Computed values

RbTi<sub>2</sub>CP (P4mm) by GGA-PBEsol -> volume 22.6 Å³/atom
TaSF2 (P4/mmm), +1% biaxial strain in the (001) plane by GGA-PBEsol -> lattice constant a 4.091 Å, lattice constant c 4.660 Å, density 5.344 g/cm³, mean distance to the nearest neighbour 2.117 Å, shortest distance from S to its first shell of neighbours 2.330 Å, longest distance from S to its first shell of neighbours 2.330 Å
BaSrTi<sub>2</sub>S<sub>6</sub> (P-6m2) by MACE-MPA-0 (machine-learned potential) (remark: without LO-TO splitting) -> top optical phonon 388 cm-1
Zr2Zn (I4/mmm) by PET-MAD-S 1.6 (machine-learned potential) -> shear modulus (Hill average) 32.35 GPa, Young's modulus (Hill average) 86.82 GPa, elastic constant C11 123.1 GPa, elastic constant C12 61.12 GPa, elastic constant C13 87.72 GPa, elastic constant C33 108.2 GPa
ScGa<sub>5</sub>N<sub>6</sub> (Cm) by RPBE (remark: doubtful: it includes the strain energy of another functional's geometry) -> energy of formation -0.51 eV/atom
CdCo<sub>3</sub>O<sub>4</sub> (P3m1) by SevenNet-l3i5 (machine-learned potential) -> volume 13.2 Å³/atom
GdMn<sub>2</sub>F<sub>8</sub> (I-42m) by PBE+U -> net moment 1.46 μB/atom
ZnGeN2 (P3m1) by GGA-PBEsol -> density 5.981 g/cm³, mean distance to the nearest neighbour 1.874 Å, lattice constant a 3.172 Å, lattice constant c 5.289 Å, mean distance from the Zn site to its 4 nearest neighbours 1.990 Å
GeSi3O8 (P321), P321 order with 12% unlike pairs by WC (remark: doubtful: it includes the strain energy of another functional's geometry) -> energy relative to the P3 order -4.461 meV/atom
KSnAs (P6<sub>3</sub>/mmc) by GGA-PBEsol -> computed band gap 0.00 eV; vs lab value: KSnAs (P63mc): band gap = 0.65 eV (powder, diffuse reflectance)
GaAlBP<sub>3</sub> (P6<sub>3</sub>mc) by LDA -> density of states within about 0.4 eV of the Fermi level 0.343 states/eV per atom
FeBrCl, atomically thin sheet, at the lattice parameters of CuBrCl by GGA-PBEsol -> work function 5.34 eV